First-principles data

Ir2AlSi [P2_1/m] / a learned potential, on a structure that the potential relaxed and DFT didn't / MLIP-relaxed volume (no DFT relaxation): 14.01 Å3/atom / MLIP formation energy (MLIP-relaxed structure, no DFT relaxation): -0.702 eV per atom / ΔE_MLIP vs. competing phases (MLIP-relaxed, not DFT-relaxed): 133 meV per atom
Hf4Os7As6 [Im-3m] / a learned potential, on a structure that the potential relaxed and DFT didn't / MLIP-relaxed volume (no DFT relaxation): 15.76 Å3/atom / MLIP formation energy (MLIP-relaxed structure, no DFT relaxation): -0.445 eV per atom / ΔE_MLIP vs. competing phases (MLIP-relaxed, not DFT-relaxed): 163 meV per atom
CsNiO2 [P6/mmm] / a learned potential, on a structure that the potential relaxed and DFT didn't / MLIP-relaxed volume (no DFT relaxation): 19.04 Å3/atom / MLIP formation energy (MLIP-relaxed structure, no DFT relaxation): -1.208 eV per atom / ΔE_MLIP vs. competing phases (MLIP-relaxed, not DFT-relaxed): 120 meV per atom
Ti4AlC3 [P6_3/mmc] / a learned potential, on a structure that the potential relaxed and DFT didn't / MLIP-relaxed volume (no DFT relaxation): 11.95 Å3/atom / MLIP formation energy (MLIP-relaxed structure, no DFT relaxation): -0.800 eV per atom / ΔE_MLIP vs. competing phases (MLIP-relaxed, not DFT-relaxed): 36 meV per atom
Bi2Ti2O7 [I41md] / a learned potential, on a structure that the potential relaxed and DFT didn't / MLIP-relaxed volume (no DFT relaxation): 12.69 Å3/atom / MLIP formation energy (MLIP-relaxed structure, no DFT relaxation): -2.320 eV per atom / ΔE_MLIP vs. competing phases (MLIP-relaxed, not DFT-relaxed): 39 meV per atom
Rb3LiF4 [R-3c] / a learned potential, on a structure that the potential relaxed and DFT didn't / MLIP-relaxed volume (no DFT relaxation): 18.98 Å3/atom / MLIP formation energy (MLIP-relaxed structure, no DFT relaxation): -2.936 eV per atom / ΔE_MLIP vs. competing phases (MLIP-relaxed, not DFT-relaxed): 29 meV per atom
Ca2CuSiSe [P63/mmc] / a learned potential, on a structure that the potential relaxed and DFT didn't / MLIP-relaxed volume (no DFT relaxation): 22.28 Å3/atom / MLIP formation energy (MLIP-relaxed structure, no DFT relaxation): -1.111 eV per atom / ΔE_MLIP vs. competing phases (MLIP-relaxed, not DFT-relaxed): 45 meV per atom
CsNbTe2 [P-6m2] / a learned potential, on a structure that the potential relaxed and DFT didn't / MLIP-relaxed volume (no DFT relaxation): 29.85 Å3/atom / MLIP formation energy (MLIP-relaxed structure, no DFT relaxation): -0.757 eV per atom / ΔE_MLIP vs. competing phases (MLIP-relaxed, not DFT-relaxed): 90 meV per atom
Sc2VN3 [P6_3/mmc] / a learned potential, on a structure that the potential relaxed and DFT didn't / MLIP-relaxed volume (no DFT relaxation): 10.17 Å3/atom / MLIP formation energy (MLIP-relaxed structure, no DFT relaxation): -1.750 eV per atom / ΔE_MLIP vs. competing phases (MLIP-relaxed, not DFT-relaxed): 66 meV per atom
CsHf3Te3 [P6_3/m] / a learned potential, on a structure that the potential relaxed and DFT didn't / MLIP-relaxed volume (no DFT relaxation): 32.15 Å3/atom / MLIP formation energy (MLIP-relaxed structure, no DFT relaxation): -0.706 eV per atom / ΔE_MLIP vs. competing phases (MLIP-relaxed, not DFT-relaxed): 219 meV per atom
W2IrN [P-6m2] / a learned potential, on a structure that the potential relaxed and DFT didn't / MLIP-relaxed volume (no DFT relaxation): 12.44 Å3/atom / MLIP formation energy (MLIP-relaxed structure, no DFT relaxation): -0.295 eV per atom / ΔE_MLIP vs. competing phases (MLIP-relaxed, not DFT-relaxed): 31 meV per atom
Ta3PtC2 [R3m] / a learned potential, on a structure that the potential relaxed and DFT didn't / MLIP-relaxed volume (no DFT relaxation): 13.02 Å3/atom / MLIP formation energy (MLIP-relaxed structure, no DFT relaxation): -0.663 eV per atom / ΔE_MLIP vs. competing phases (MLIP-relaxed, not DFT-relaxed): 93 meV per atom
BeSi3B21P3 [Pm] / a learned potential, on a structure that the potential relaxed and DFT didn't / MLIP-relaxed volume (no DFT relaxation): 9.56 Å3/atom / MLIP formation energy (MLIP-relaxed structure, no DFT relaxation): -0.163 eV per atom / ΔE_MLIP vs. competing phases (MLIP-relaxed, not DFT-relaxed): 89 meV per atom
YC7 [C2/m] / a learned potential, on a structure that the potential relaxed and DFT didn't / MLIP-relaxed volume (no DFT relaxation): 10.12 Å3/atom / MLIP formation energy (MLIP-relaxed structure, no DFT relaxation): -0.097 eV per atom / ΔE_MLIP vs. competing phases (MLIP-relaxed, not DFT-relaxed): 57 meV per atom
SeO2 [Pna2_1] / a learned potential, on a structure that the potential relaxed and DFT didn't / MLIP-relaxed volume (no DFT relaxation): 14.42 Å3/atom / MLIP formation energy (MLIP-relaxed structure, no DFT relaxation): -0.771 eV per atom / ΔE_MLIP vs. competing phases (MLIP-relaxed, not DFT-relaxed): 26 meV per atom [measured: SeO2 (P42/mbc): volume = 14.65 Å³/atom (173 K, diffraction), formation enthalpy = -56.33 kcal/mol, or -0.8142 eV/atom (298 K)]
Sb5Te4 [P-3m1] / a learned potential, on a structure that the potential relaxed and DFT didn't / MLIP-relaxed volume (no DFT relaxation): 30.79 Å3/atom / MLIP formation energy (MLIP-relaxed structure, no DFT relaxation): -0.046 eV per atom / ΔE_MLIP vs. competing phases (MLIP-relaxed, not DFT-relaxed): 48 meV per atom
Ag3VTe4 [P-43m] / a learned potential, on a structure that the potential relaxed and DFT didn't / MLIP-relaxed volume (no DFT relaxation): 30.71 Å3/atom / MLIP formation energy (MLIP-relaxed structure, no DFT relaxation): -0.128 eV per atom / ΔE_MLIP vs. competing phases (MLIP-relaxed, not DFT-relaxed): 77 meV per atom
WIrB2 [Imm2] / a learned potential, on a structure that the potential relaxed and DFT didn't / MLIP-relaxed volume (no DFT relaxation): 10.72 Å3/atom / MLIP formation energy (MLIP-relaxed structure, no DFT relaxation): -0.139 eV per atom / ΔE_MLIP vs. competing phases (MLIP-relaxed, not DFT-relaxed): 193 meV per atom
Ba3BN3 [P2_12_12_1] / a learned potential, on a structure that the potential relaxed and DFT didn't / MLIP-relaxed volume (no DFT relaxation): 21.00 Å3/atom / MLIP formation energy (MLIP-relaxed structure, no DFT relaxation): -0.915 eV per atom / ΔE_MLIP vs. competing phases (MLIP-relaxed, not DFT-relaxed): 34 meV per atom
LaNb6S8 [P-6] / a learned potential, on a structure that the potential relaxed and DFT didn't / MLIP-relaxed volume (no DFT relaxation): 17.41 Å3/atom / MLIP formation energy (MLIP-relaxed structure, no DFT relaxation): -1.355 eV per atom / ΔE_MLIP vs. competing phases (MLIP-relaxed, not DFT-relaxed): 72 meV per atom
V6W3Zn [P4/mmm] / a learned potential, on a structure that the potential relaxed and DFT didn't / MLIP-relaxed volume (no DFT relaxation): 14.24 Å3/atom / MLIP formation energy (MLIP-relaxed structure, no DFT relaxation): -0.028 eV per atom / ΔE_MLIP vs. competing phases (MLIP-relaxed, not DFT-relaxed): 33 meV per atom
Hg3ZnGa2S2Cl6 [P1] / a learned potential, on a structure that the potential relaxed and DFT didn't / MLIP-relaxed volume (no DFT relaxation): 25.62 Å3/atom / MLIP formation energy (MLIP-relaxed structure, no DFT relaxation): -0.960 eV per atom / ΔE_MLIP vs. competing phases (MLIP-relaxed, not DFT-relaxed): 29 meV per atom
Zr8PdAs [Amm2] / a learned potential, on a structure that the potential relaxed and DFT didn't / MLIP-relaxed volume (no DFT relaxation): 21.55 Å3/atom / MLIP formation energy (MLIP-relaxed structure, no DFT relaxation): -0.344 eV per atom / ΔE_MLIP vs. competing phases (MLIP-relaxed, not DFT-relaxed): 145 meV per atom
AgAsSe [Pna2_1] / a learned potential, on a structure that the potential relaxed and DFT didn't / MLIP-relaxed volume (no DFT relaxation): 25.91 Å3/atom / MLIP formation energy (MLIP-relaxed structure, no DFT relaxation): 0.042 eV per atom / ΔE_MLIP vs. competing phases (MLIP-relaxed, not DFT-relaxed): 151 meV per atom